HSE06+D3 predicts that orthorhombic N (Cmcm, #63) (+3% uniaxial strain along [010], other dimensions held) has a calculated band gap of 9.63 eV. Measurements on N2 (Pa-3) find an optical gap of 8.5 eV (film, 6 K, VUV absorption).
hybrid DFT (HSE06) gives orthorhombic CaSn$_{2}$Se$_{2}$S (Amm2, #38) (remark: doubtful: the cell and its end members may not have kept one structure) an energy of mixing from CaSn2S3 and CaSn2Se3 in the I4/mmm structure of 5.435 meV/atom.
DFT (LDA) predicts that rhombohedral Mg$_{4}$ZnSe$_{5}$ (R3m, #160) (+1.5% uniaxial strain along [1-100]) has a calculated band gap of 1.67 eV.
PET-OMat-S (machine-learned potential) gives HfRu2Al (R-3m) a formation energy of -0.73 eV/atom.
DFT-PBEsol predicts that rhombohedral IrRh (R$\bar{3}$m, #166) has a density of states within about 0.2 eV of the Fermi level of 1.123 states/eV per atom, a mean Fermi velocity of 6.162 10⁵ m/s, a Drude plasma energy (mean over directions) of 9.842 eV, a Drude plasma energy (in the basal plane) of 9.971 eV, a Drude plasma energy (along c) of 9.577 eV and a resistivity times mean free path, ρλ (mean over directions) of 3.601 10⁻¹⁶ Ω m².
DFT (r2SCAN) predicts that Mo2PtB2 (Immm) (on the lattice of Mo2CoB2) has a mean distance to the nearest neighbour of 2.006 Å and a mean distance from the Pt site to its 4 nearest neighbours of 2.125 Å.
r2SCAN+D3(BJ) gives monoclinic InAl$_{2}$GaTeSe$_{3}$ (Cm, #8) a volume of 27.7 Å³/atom.
DFT (r2SCAN) predicts that trigonal Pt$_{2}$AgS$_{3}$ (P$\bar{3}$m1, #164) has a hole mass (harmonic mean over directions) of 0.628 m_e and a highest zone-centre vibration of the computed cell of 357.7 cm⁻¹.
DFT (LDA) predicts that hexagonal PdTe has a volume of 20.4 Å³/atom. Experiment gives PdTe (P63/mmc) a volume of 21.17 Å³/atom (diffraction).
LAK predicts that tetragonal ZrRuCoSi$_{2}$ (I$\bar{4}$m2, #119) has a volume of 14.8 Å³/atom.
DFT (r2SCAN) gives cubic Zr$_{3}$TiO$_{8}$ (P$\bar{4}$3m, #215) (+1.6% biaxial strain in the (001) plane) an energy relative to the unstrained cell of 7.239 meV/atom and a mean in-plane stress, positive in tension of 6.484 GPa.
GLLB-SC gives Pb2SrS3 (P-3m1) (on the lattice of Ba2SrS3) a calculated smallest direct gap of 2.729 eV.
DFT (r2SCAN) predicts that tetragonal RbNaZn$_{2}$P$_{2}$ (P4mm, #99) has a formation energy of -0.49 eV/atom.
hybrid DFT (HSE06) predicts that tetragonal Ba$_{2}$Y$_{2}$Li$_{3}$Ag (I4mm, #107) has a density of states within about 0.4 eV of the Fermi level of 0.862 states/eV per atom, a shear modulus (Hill average) of 10.81 GPa, a Young's modulus (Hill average) of 27.52 GPa, a highest zone-centre vibration of the computed cell of 280.9 cm⁻¹, an energy of mixing from BaYAg2 and BaYLi2 in the P4/mmm structure of -9.338 meV/atom and a Poisson's ratio (Hill average) of 0.273.
DFT (r2SCAN) gives triclinic BaCaGe$_{4}$O$_{10}$ (P1, #1) (remark: doubtful: the cell and its end members may not have kept one structure) an energy of mixing from CaGe2O5 and BaGe2O5 in the P-1 structure of 11.78 meV/atom.
DFT-PBEsol gives triclinic SiGeO$_{4}$ (P1, #1) a formation energy of -2.24 eV/atom.